Calculated properties

Crystal; Symmetry; System; Method; Remark; Result; measured
BiPO4; #65; -; GGA-PBEsol; -; average volume per atom 12 A^3/atom; BiPO4 (P21/m): volume = 13.44 Å³/atom (diffraction)
MnAl2O4 spinel; -; -; optB86b-vdW+U; not the ground state; net magnetization 0.7 μ_B/atom; -
In3Ga4AlTe8; P3m1; -; HSE06@PBE; -; computed smallest direct gap 0.958 eV; -
ordered NaCl0.5Br0.5; #166; +1% biaxial strain in the (10-10) plane; PBE+SOC; -; computed smallest direct gap 3.954 eV; -
SnSi2O6; #21; -; GGA-PBEsol; -; "density 3.058 g/cm^3; mean nearest-neighbour (NN) spacing 1.661 Å; a-axis length 5.240 Å; cell parameter along the b axis 9.543 Å; c-axis length 5.883 Å; mean Sn-site bond distance (CN = 4) 1.924 Å"; -
perovskite BaZrS3; #62; -1.5% biaxial strain in the (010) plane; PBE0@PBE; -; computed band gap Eg 2.6 eV; unstrained BaZrS3 (Pnma): band gap = 1.78 eV (powder, diffuse reflectance)
TaVO5; Pm; -; GGA-PBEsol; -; directional harmonic mean hole mass ⟨1/mh*⟩⁻¹ 1.944 m₀; -
AlB2N3; #156; -; GGA-PBEsol; -; "a-axis length 2.740 Å; c-axis length 13.62 Å; density 3.398 g/cm^3; mean nearest-neighbour (NN) spacing 1.597 Å"; -
ordered W0.5Mo0.5; #166; -; RPBE; -; formation energy from the elements 0.4 eV/atom; -
Sc2BiFeO6; #146; -; PET-OMat-S (machine-learned potential); -; bulk modulus 143 GPa; -
ordered Mg0.4Cd0.6Te; #160; +2% uniaxial strain along [0001]; GGA-PBEsol; -; electron effective mass m* 0.10 m₀; -
Au2AgSn; Amm2; +3% uniaxial strain along [001]; MACE-MPA-0 (machine-learned potential); -; average volume per atom 20 A^3/atom; -